{"compound": "ZnMgO₂", "space_group": "R3̄m", "system": "R3̄m chemical order, 50% hetero-pairs", "method": "MACE-MPA-0+D3(BJ) (machine-learned potential)", "volume [Å³/atom]": 10}
{"compound": "SnNiAg₂", "space_group": "F4̄3m", "method": "DFT-LDA", "density of states within about 0.2 eV of the Fermi level [states/eV per atom]": 0.396, "mean Fermi velocity [10⁵ m/s]": 8.386}
{"compound": "R8 Ge", "space_group": "R-3", "method": "DFT-LDA", "volume [Å³/atom]": 20, "measured": "Ge (Fd-3m): volume 22.64 Å³/atom (298 K, diffraction)"}
{"compound": "CoMgF₄", "space_group": "Cmmm", "method": "PET-OMat-S (machine-learned potential)", "shear modulus (Hill average) [GPa]": 36.57, "Young's modulus (Hill average) [GPa]": 97.34, "Poisson's ratio (Hill average)": 0.331, "longitudinal speed of sound in a polycrystal [km/s]": 6.208, "transverse speed of sound in a polycrystal [km/s]": 3.121, "elastic Debye temperature [K]": 458.5}
{"compound": "Cd₂SeS", "space_group": "P4̄m2", "method": "SevenNet-0 (machine-learned potential)", "remark": "without LO-TO splitting", "highest zone-center phonon frequency [cm-1]": 231}
{"compound": "TiZrO₂S₂", "space_group": "Cmmm", "method": "DFT (PBE)", "volume [Å³/atom]": 16}
{"compound": "CdNiGe2O4", "space_group": "Cm", "method": "rev-vdW-DF2", "net magnetic moment [μB/atom]": 0.2}
{"compound": "klockmannite CuSe", "system": "(0001) plane strained biaxially by +2%", "method": "DFT (PBEsol)", "lattice constant a [Å]": 4.039, "lattice constant c [Å]": 17.05, "density [g/cm³]": 5.896, "mean distance to the nearest neighbour [Å]": 2.385, "shortest distance from Cu to its first shell of neighbours [Å]": 2.332, "longest distance from Cu to its first shell of neighbours [Å]": 2.440, "measured": "unstrained CuSe (P63/mmc): density 6 g/cm³; unstrained CuSe (klockmannite (covellite type), P63/mmc): a = 3.939, c = 17.25 Å"}